Calculated properties

Crystal	Symmetry	Case	Functional	Remark	Result	lab value
lanthanum titanium trioxide	P3m1	at the lattice parameters of LaLuO3	GGA-PBE	doubtful	largest local spin magnetic moment μ_spin 0.868 μB	unstrained LaTiO3 (orthorhombically distorted perovskite, Pnma): ordered moment = 0.46 μB (for Ti, neutron scattering)
MnP-type nickel germanide	-	shear strain of +4.5% between the [001] and [100] directions	GGA-PBEsol	-	density of states within about 0.2 eV of the Fermi energy 0.303 states/eV per atom; energy relative to the unstrained structure 9.842 meV atom⁻¹; τ 5.273 GPa	-
ordered Hf0.5Ti0.5Cl4	P2	under uniaxial strain of +3% in the [001] direction	PBE+D3(BJ)	-	volume per atom 26.8 Å3/atom	-
rock-salt bismuth monoselenide	-	-	GGA-PBEsol	-	density of states within about 0.2 eV of the Fermi energy 0.705 states/eV per atom; average band velocity magnitude at EF 9.943 10⁵ m/s	-
TiMn2	P63/mmc	-	GGA-PBE	-	volume per atom 12.7 Å3/atom	volume = 13.38 Å³/atom (diffraction)
NaLiTa2O6	R3	-	GGA-PBE	-	static k value 50.8	-
rutile TaO2	P42/mnm	-	GGA-PBEsol	-	a-axis lattice constant 4.958 angstrom; length of lattice vector c 2.850 angstrom; calculated density 10.10 g/cm³; average distance from each atom to its closest neighbor 2.007 angstrom	a = 4.709, c = 3.065 Å (tetragonal), density = 10 g/cm³ (tetragonal, 298 K)
orthorhombic NiTiSi	-	-	GGA-PBEsol	-	volume per atom 12.8 Å3/atom	volume = 13.19 Å³/atom (diffraction)